DFT results

At the B3PW91 level, Al substituting for In in delafossite AgInO2 (R-3m) (1 in 7) shows a calculated largest Eg near the Fermi energy of 2.112 eV and a calculated E_gap (HOMO-LUMO) of 2.112 eV. When undoped AgInO2 (R-3m) is measured, the optical gap is 1.9 eV (optical onset).

According to DD-r2SCANH+SOC, the neutral point defect Xeᵢ in TlSbTeO₆ (P312, #149) (supercell of 27 atoms) has a calculated largest Eg near the Fermi energy of 3.994 eV and a calculated E_gap (HOMO-LUMO) of 3.994 eV.

According to DFT-PBEsol, BaLaCuTe₃ (Pnma, #62) has a calculated largest Eg near the Fermi energy of 0.659 eV and a calculated E_gap (HOMO-LUMO) of 0.659 eV.

According to mTASK, the point defect Se_O in gamma-Mg₂GeO₄ (1/32 substitution) has a calculated largest Eg near the Fermi energy of 3.586 eV and a calculated E_gap (HOMO-LUMO) of 3.586 eV. Measurements on Mg2GeO4 (spinel, Fd-3m) find an optical gap of 5.1 eV (film, spectroscopic ellipsometry).

At the HSEsol level, Ag₂ZnSiS₄ (Pc, #7) shows a calculated largest Eg near the Fermi energy of 2.800 eV and a calculated E_gap (HOMO-LUMO) of 2.800 eV. Measurements on it find an optical gap of 3.28 eV.

At the hybrid DFT (HSE06) level, the point defect S_Br in EuBrI (Pnma, #62) (1/8 substitution) shows a calculated largest Eg near the Fermi energy of 2.650 eV, a calculated E_gap (HOMO-LUMO) of 0.218 eV, a total magnetization of the cell of 55 μB and a highest spin moment of any atom of 6.954 μB.

According to r2SCAN0, Cd substituting for Tl in MgTlF3 (Pm-3m) (1 in 8) has a calculated largest Eg near the Fermi energy of 2.370 eV, a calculated E_gap (HOMO-LUMO) of 2.369 eV, a total magnetization of the cell of 1 μB and a highest spin moment of any atom of 0.531 μB.

At the r2SCANh level, NaCaIrH₆ (F4̄3m, #216) shows a calculated largest Eg near the Fermi energy of 4.629 eV and a calculated E_gap (HOMO-LUMO) of 4.629 eV.

At the DFT (r2SCAN) level, the point defect Te_As (site 6 of 6) in ordered GaP₀.₂₅As₀.₇₅ (Cm, #8) (1/12 substitution) shows a calculated largest Eg near the Fermi energy of 1.111 eV and a calculated E_gap (HOMO-LUMO) of 0.000 eV. Experiment gives GaP0.25As0.75 (alloy, F-43m) a band gap of 1.72 eV (film, photoluminescence).

According to DFT (r2SCAN), Cd₁₂Hg₄PS₁₅ (Imm2, #44) has a calculated largest Eg near the Fermi energy of 0.802 eV and a calculated E_gap (HOMO-LUMO) of 0.000 eV.

At the DFT (r2SCAN) level, YSc₅AlN₇ (Cm, #8) shows a calculated largest Eg near the Fermi energy of 0.574 eV and a calculated E_gap (HOMO-LUMO) of 0.574 eV.

At the hybrid DFT (HSE06) level, Cs₃Ca₃SeI₈ (Cm, #8) (distant pair) shows a calculated largest Eg near the Fermi energy of 2.664 eV, a calculated E_gap (HOMO-LUMO) of 1.641 eV, a total magnetization of the cell of 2 μB and a highest spin moment of any atom of 0.737 μB.

According to PBE0, Se substituting for I in Li3ClI2 (Imm2) (1 in 10) has a calculated largest Eg near the Fermi energy of 3.227 eV, a calculated E_gap (HOMO-LUMO) of 2.423 eV, a total magnetization of the cell of 1 μB and a highest spin moment of any atom of 0.564 μB.

At the SCAN+rVV10 level, the point defect Sb_Bi in Cs₂Rb₂HgBi₂ (R3̄m, #166) (12.5% Sb substitution) shows a calculated largest Eg near the Fermi energy of 0.514 eV and a calculated E_gap (HOMO-LUMO) of 0.514 eV.

At the r2SCAN+D3(BJ) level, Cd substituting for Y in A-type Y2O3 (P-3m1) (1 in 18) shows a calculated largest Eg near the Fermi energy of 4.435 eV and a calculated E_gap (HOMO-LUMO) of 0.000 eV. Experiment gives undoped Y2O3 (Ia-3) a band gap of 5.6 eV (approximate value).

According to hybrid DFT (HSE06), Na₂SiTeO₆ (R3, #146) has a calculated largest Eg near the Fermi energy of 5.401 eV and a calculated E_gap (HOMO-LUMO) of 5.401 eV.

According to DFT (LDA), S substituting for Se (site 4 of 6) in Cu3GaAl2Se6 (C2) (1 in 12) has a calculated largest Eg near the Fermi energy of 0.831 eV and a calculated E_gap (HOMO-LUMO) of 0.831 eV.

At the ωB97X level, KIBr₆ (C2/m, #12) shows a calculated largest Eg near the Fermi energy of 5.891 eV and a calculated E_gap (HOMO-LUMO) of 5.891 eV.

According to hybrid DFT (HSE06), a neutral Te vacancy in LiLuTe2 (P-3m1) (36-atom cell) (remark: doubtful: the moment doesn't fit the electron count, so bands are partly filled on this k-mesh) has a calculated largest Eg near the Fermi energy of 0.835 eV, a calculated E_gap (HOMO-LUMO) of 0.000 eV, a total magnetization of the cell of 0.787 μB and a highest spin moment of any atom of 0.059 μB.

At the TASK level, the point defect La_Y in tetragonal LiYF₄ (1/4 substitution) shows a calculated largest Eg near the Fermi energy of 8.616 eV and a calculated E_gap (HOMO-LUMO) of 8.616 eV. In experiments on undoped LiYF4 (scheelite, I41/a), the band gap is 10.0 eV.

According to r2SCAN0, MgPbSSe (P6̄m2, #187) has a calculated largest Eg near the Fermi energy of 1.916 eV and a calculated E_gap (HOMO-LUMO) of 1.916 eV.

According to hybrid DFT (HSE06), Sr₂CdAs₂ (Cmc2₁, #36) has a calculated largest Eg near the Fermi energy of 1.211 eV and a calculated E_gap (HOMO-LUMO) of 1.211 eV.

According to DFT-PBEsol, Ag₂TlBiCl₆ (R3, #146) has a calculated largest Eg near the Fermi energy of 2.364 eV and a calculated E_gap (HOMO-LUMO) of 2.364 eV.

At the hybrid DFT (HSE06) level, Mg₆SiO₈ (Fm3̄m, #225) shows a calculated largest Eg near the Fermi energy of 6.832 eV and a calculated E_gap (HOMO-LUMO) of 6.832 eV.

According to mBEEF, Bi substituting for Si (site 6 of 7) in SiGe (P1) (1 in 14) has a calculated largest Eg near the Fermi energy of 0.763 eV and a calculated E_gap (HOMO-LUMO) of 0.000 eV. In the lab, Si0.5Ge0.5 (alloy, amorphous) shows an optical gap of 1.45 eV (film, hydrogenated a-Si,Ge:H, about 50 at.% Ge, glow discharge, Tauc plot).

At the r2SCAN+D3(BJ) level, In₇GaGeP₇ (P1, #1) (two solute atoms near each other) shows a calculated largest Eg near the Fermi energy of 0.285 eV and a calculated E_gap (HOMO-LUMO) of 0.000 eV.

At the DD-RSH-CAM level, the point defect H_O (site 1 of 3) in Sr₂MgMoO₆ (P1̄, #2) (1/24 substitution) (remark: doubtful: the run may have ended in a false, metastable or unconverged electronic or spin state) shows a calculated largest Eg near the Fermi energy of 3.671 eV, a calculated E_gap (HOMO-LUMO) of 0.000 eV and a highest spin moment of any atom of 0.279 μB. Experiment gives undoped Sr2MgMoO6 (P-1) an optical gap of 2.7 eV (at room temperature, from the onset of optical absorption).

At the DD-r2SCANH level, Ti substituting for V in Ba3V2O8 (R-3m) (1 in 4) (remark: doubtful: the cells may differ in a second way, such as a distortion that only some of them made, so their differences needn't come from the stated change) shows a calculated largest Eg near the Fermi energy of 4.774 eV. When undoped Ba3V2O8 (rhombohedral, R-3m) is measured, the optical gap is 4.0 eV (fundamental absorption boundary, optical absorption).

According to hybrid DFT (HSE06), the point defect Al_Ge (site 3 of 3) in ordered Sn₀.₂₅Ge₀.₇₅O₂ (Pmmm, #47) (1/9 substitution) has a calculated largest Eg near the Fermi energy of 2.704 eV, a calculated E_gap (HOMO-LUMO) of 0.000 eV and a highest spin moment of any atom of 0.148 μB.

At the DFT (r2SCAN) level, the point defect Br_Te (site 4 of 4) in ordered ZnSe₀.₅Te₀.₅ (P3m1, #156) (1/12 substitution) shows a calculated largest Eg near the Fermi energy of 1.055 eV and a calculated E_gap (HOMO-LUMO) of 0.000 eV. In the lab, undoped ZnSe0.5Te0.5 (alloy, F-43m) shows a band gap of 2.12 eV.

According to hybrid DFT (HSE06), the neutral point defect v_La in KLaGeS₄ (P2₁, #4) (supercell of 28 atoms) has a calculated largest Eg near the Fermi energy of 2.936 eV, a calculated E_gap (HOMO-LUMO) of 0.000 eV, a total magnetization of the cell of 1 μB and a highest spin moment of any atom of 0.134 μB. Experiment gives undoped KLaGeS4 (P21) a band gap of 3.34 eV.

At the WC level, Cd₅ZnS₃Se₃ (Pm, #6) shows a calculated largest Eg near the Fermi energy of 0.607 eV and a calculated E_gap (HOMO-LUMO) of 0.607 eV.